First-principles data

DFT (r2SCAN) predicts that ThCoBeGa2 in No. 107 has a volume of 17 Å³ per atom.
DFT (r2SCAN) predicts that AgInTe in Pnma has a volume of 28 Å³ per atom.
DFT (r2SCAN) gives YGe3 in No. 63 a volume of 21 Å³ per atom.
r2SCAN+rVV10 predicts that AgAlCl5 in No. 82 has a volume of 23 Å³ per atom.
DFT (r2SCAN) predicts that Na3POS3 in No. 36 has a volume of 20 Å³ per atom. Measurements on Na3POS3 (Cmc21) find a volume of 20.36 Å³/atom (diffraction).
DFT (r2SCAN) gives ScHfAl in No. 194 a volume of 20 Å³ per atom.
DFT (r2SCAN) gives BaRhSn3 in No. 107 a volume of 27 Å³ per atom.
r2SCAN+rVV10 gives Cs2NiP in No. 187 a volume of 33 Å³ per atom.
r2SCAN+rVV10 gives LiSn2Br5 in No. 15 a volume of 28 Å³ per atom.
vdW-DF3-opt2 predicts that InOI in No. 59 has a volume of 24 Å³ per atom.
r2SCAN+D4 gives TiSiS4 in I-4 a volume of 24 Å³ per atom.
r2SCAN+rVV10 gives Na2S in No. 186 a volume of 22 Å³ per atom. As measured, Na2S (Fm-3m) has a volume of 23.39 Å³/atom (diffraction).